C12H8O2 (P21/c): theory against experiment

Volume
- calculated, r²SCAN+rVV10: 9.23 Å³/atom
- lab: 9.69 Å³/atom (100 K, diffraction)